With Boltzmann equation in r2SCAN+rVV10, with Zn's mass set to 24.3, we obtain for zinc-blende ZnSe [F-43m] (temperature: 300, mass of: Zn, mass: 24.3) a mean lattice thermal conductivity at 300 K by the Boltzmann equation in r2SCAN, with one element's mass changed of 34.21 W/(m K), a lattice thermal conductivity in its best direction at 300 K by the Boltzmann equation in r2SCAN, with one element's mass changed of 34.21 W/(m K), a lattice thermal conductivity in its worst direction at 300 K by the Boltzmann equation in r2SCAN, with one element's mass changed of 34.21 W/(m K), a ratio of the best direction's lattice thermal conductivity to the worst's at 300 K by the Boltzmann equation in r2SCAN, with one element's mass changed of 1.00, a mean lattice thermal conductivity with one isotope of each element at 300 K by the Boltzmann equation in r2SCAN, with one element's mass changed of 37.39 W/(m K) and a mean width of the phonons, as a share of their frequency, at 300 K by the Boltzmann equation in r2SCAN, with one element's mass changed of 0.73 %.
With r2SCAN+rVV10, from the optical spectrum, we obtain for Hf2Sb3Te [Cm] a plasma energy of the free electrons of 3.01 eV.
With r2SCAN meta-GGA, we obtain for BiMn2O5 [Pbam] a formation energy of -1.9 eV/atom.
With HSE06 hybrid DFT, we obtain for Ag2BeSnS4 [I-4] a calculated least direct gap of 2.08 eV.
With r2SCAN meta-GGA, we obtain for tetrapalladium sulfide (Pd4S) [P-42_1c] a bulk modulus of 157 GPa.
With HSE06 hybrid DFT, we obtain for Ba3In4O9 [R32] a calculated least direct gap of 3.15 eV.
With r2SCAN meta-GGA, we obtain for ditungsten trinitride (W2N3) [Cm] a width of the hyperbolic range of photon energy of 0.00 eV, a chroma C* of 1, a lightness L* of 70.5, a redness a* of -1, a yellowness b* of 0.0 and a share of sunlight that a flat surface absorbs of 59 %.
Calculations on Sc2SbSe [Pmmn] with r2SCAN meta-GGA yield a density of 5.16 g/cm³, an energy above competing phases of 33 meV/atom, a cohesive energy of 4.74 eV/atom and a states at Fermi level of 0.44 per eV per atom.
With Boltzmann equation in r2SCAN, we obtain for Rb2BaO2 [Pbcn] (temperature: 300) a mean lattice thermal conductivity at 300 K by the Boltzmann equation in r2SCAN of 0.87 W/(m K), a lattice thermal conductivity in r2SCAN at 300 K in the worst direction of 0.74 W/(m K), a ratio of the lattice thermal conductivity in r2SCAN at 300 K in the best direction to that in the worst of 1.31, a mean width of the phonons, as a share of their frequency, in r2SCAN at 300 K of 7.8 % and a share of the lattice thermal conductivity that is tunnelling between modes at 300 K by the Boltzmann equation in r2SCAN of 35.37 %.
With r2SCAN meta-GGA, we obtain for TiSn2O6 [P4_2/mnm] a shear modulus of 104 GPa and a Young's modulus of 270 GPa.
Calculations on Zr3GeO [Cmcm] with isotropic Eliashberg theory in r2SCAN yield a superconducting temperature by isotropic Eliashberg theory of 0.1 K.
Calculations on CuAl5S8 thiospinel with AMSET without the carriers' screening of phonons (r2SCAN's bands fitted to HSE06's, with spin-orbit coupling) yield a share of polar phonons in the pure crystal's scattering of holes at 600 K of 91 %, a ratio of the best axis's peak power factor with holes at 600 K by AMSET to the worst axis's at that doping of 1.0, a peak power factor with holes at 600 K by AMSET along the best axis of 13.8 μW/(cm K²), a conductivity with 10¹⁹ holes per cm³ at 600 K by AMSET of 5 S/cm and a mobility with 10¹⁹ holes per cm³ at 600 K by AMSET of 3 cm²/(V s).
With r2SCAN+rVV10, we obtain for ScRh4In3(1 0 0) [I4/mmm] a work function of 4.6 eV.
Calculations on the (10-10) surface of lanthanum borogermanate (LaGeBO5) [P3_1] with r2SCAN meta-GGA yield a surface energy of 1.0 J/m2.
With r2SCAN meta-GGA, we obtain for ZrNiIr(1 1 0) [Imma] (no spin) a work function of 4.0 eV.
Calculations on ThZr2Co9 [R-3m] with r2SCAN+DMFT at 600 K with a fixed double counting, paramagnetic, with an assumed rate for phonons (remark: with mostly assumed scattering) yield a resistivity at 600 K by DMFT of 84 μΩ cm.
Calculations on Mg3MoO6 [R3] with a calculation of effective masses (r2SCAN on HSE06's structure, without spin-orbit coupling) yield a distance from the electrons' edge to the other spin's of 0.00 eV, an electrons' distance to the next band at their edge of 0.30 eV, a holes' least distance to the next band, among the states near their edge of 0.00 eV, a hole mass in the lightest direction of 2.64 mₑ, a hole mass in the heaviest direction of 11.89 mₑ and a distance from the holes' edge to the other spin's of 0.00 eV.
With r2SCAN+rVV10, we obtain for Bi2OSe2 [P4/nmm] a formation energy of -0.7 eV/atom.
Calculations on ScHf5N5 [C2/m] with r2SCAN meta-GGA yield a resistivity at 300 K of 35 μΩ cm.
With r2SCAN+rVV10, we obtain for the (1 1 1) surface of calcium orthostannate (Ca2SnO4) [Pbam] an ionization potential of 5.1 eV.
With r2SCAN meta-GGA, we obtain for TlV5Se8 [Cm] a volume of 21 Å³/atom. Experimentally, TlV5Se8 (C2/m) has a volume of 19.62 Å³/atom (diffraction).
With r2SCAN+rVV10, we obtain for BiTe2 [C2/m] a magnetic moment of 0.0 μB/atom.
With r2SCAN meta-GGA, we obtain for the (131) surface of Zr3GaO [Cmcm] a surface energy of 1.8 J/m2.
With r2SCAN meta-GGA, we obtain for Ruddlesden-Popper bilayer calcium ruthenate a density of 4.97 g/cm³, an energy above competing phases of 8 meV/atom, a cohesive energy of 5.49 eV/atom and a states at Fermi level of 0.30 per eV per atom.